Task: estimate the HSE result for Li2V7Si4S16 (P1).
Answer: calculated minimum vertical gap between the valence and conduction bands 2.65 eV

Task: estimate the r²SCAN result for Pt5SiY (#123).
Answer: modulus of rigidity 76 GPa and tensile modulus 204 GPa

Q: What does r²SCAN+rVV10 give for Al2Te4V (#166)?
A: The magnetic moment per atom is 0.00 μB/atom.

Q: What does HSE give for Cu2SiSe3 (Cc)?
A: The calculated minimum vertical gap between the valence and conduction bands is 1.45 eV.

Q: What does r²SCAN give for InN2Sc (#166)?
A: The magnetic moment per atom is 0.00 μB/atom.

Task: estimate the HSE result for F16Ge2HfMoO2Te3 (#5).
Answer: calculated bandgap 2.77 eV

Q: What does r²SCAN+rVV10 give for the (010) surface of AlGe2VO8 (Cmmm)?
A: The ionisation energy I at the semilocal level is 7.64 eV and the electron affinity (semilocal DFT) is 6.56 eV.

Q: What does r²SCAN give for a (20-3) slab of Hf2Ni2Zr (#12) (spin polarization neglected)?
A: The electron work function is 3.43 eV.

Task: estimate the r²SCAN result for the (11-1) surface of Fe2CoAl8 (C2/m).
Answer: surface energy per unit area 1.57 J/m²

Task: estimate the G0W0 with spin-orbit coupling result for CsLiO (#62).
Answer: calculated bandgap 4.41 eV

Task: estimate the r²SCAN+U+rVV10 result for a (01-18) slab of CuN4Na3O12 (#148).
Answer: surface energy per unit area 0.29 J/m²

Task: estimate the r²SCAN, initial state alone result for Ba6Bi3O2 (#139) (element: Ba).
Answer: mean Ba 3d5/2 core-electron binding energy (CEBE) neglecting final-state effects 778.59 eV and range of initial-state Ba 3d5/2 binding energies across sites 0.12 eV

Task: estimate the r²SCAN+rVV10 result for vanadium tribromide (#70).
Answer: magnetic moment per atom 0.00 μB/atom

Task: estimate the r²SCAN+rVV10 result for BiH2LiO4 (#15).
Answer: volume per atom 10.5 Å3/atom

Q: What does r²SCAN give for Ba5Hf4N10Ta (#85)?
A: The crystallographic density Dx is 8.08 g/cm^3, the formation energy with respect to competing phases is 32 meV/atom, the cohesive energy of the solid is 6.08 eV/atom and the electronic density of states at the Fermi level N(EF) is 0.19 per eV per atom.

Q: What does r²SCAN give for a (001) slab of K2N2O5 (#2)?
A: The surface energy per unit area is 0.17 J/m².

Q: What does r²SCAN give for Mg2O8W3 (#186)?
A: The crystallographic density Dx is 8.42 g/cm^3, the formation energy with respect to competing phases is 25 meV/atom and the cohesive energy of the solid is 6.28 eV/atom.

Task: estimate the HSE result for Ag2CdGeS4 (Pc).
Answer: calculated bandgap 2.04 eV
Experimentally, Ag2CdGeS4 (Pna21) has a band gap of 2.32 eV (UV/vis/NIR diffuse reflectance).

Q: What does r²SCAN give for calcium iron arsenide (#139)?
A: The ΔHf is -0.58 eV/atom.

Task: estimate the rev-vdW-DF2 result for AgKS (#129).
Answer: ΔHf -0.68 eV/atom

Task: estimate the DD-r²SCANH with spin-orbit coupling result for AgK2Sb (#63).
Answer: Eg^dir − Eg (DD-r2SCANH) 0.23 eV

Q: What does HSE give for tetragonal spinel dizinc titanate?
A: The volume per atom is 10.8 Å3/atom.
Experiment gives Zn2TiO4 (P4122) a volume of 10.81 Å³/atom (diffraction).

Q: What does HSE give for orthorhombic silicon diphosphide (#62)?
A: The calculated bandgap is 2.09 eV.
Experiment gives it an optical gap of 2.06 eV (5.5 K, A-exciton photoluminescence).

Q: What does HSE give for Sb2Se3Te (#1)?
A: The calculated bandgap is 1.06 eV.

Q: What does r²SCAN give for a (11-22) slab of PtTl2 (#194)?
A: The surface energy per unit area is 0.16 J/m².

Q: What does r²SCAN give for a (310) slab of B2Pd5 (#15)?
A: The electron work function is 4.88 eV.

Q: What does r²SCAN give for GdLiMg7O16Sr7 (#6) (remark: the magnetic order is undecided)?
A: The magnetic moment per atom is 0.22 μB/atom.

Q: What does HSE give for MnS3V2 (#193)?
A: The calculated minimum vertical gap between the valence and conduction bands is 2.90 eV.

Q: What does r²SCAN give for C2Ti3Zr (#164)?
A: The volume per atom is 14.4 Å3/atom.

Q: What does r²SCAN give for AlSnF7 (Imma)?
A: The ΔHf is -3.15 eV/atom.

Q: What does r²SCAN give for As2LaSr3Te (#5)?
A: The magnetic moment per atom is 0.00 μB/atom.

Q: What does r²SCAN+rVV10 give for K8Hg2In5VTe16 (Cmm2)?
A: The bulk elastic modulus is 22 GPa.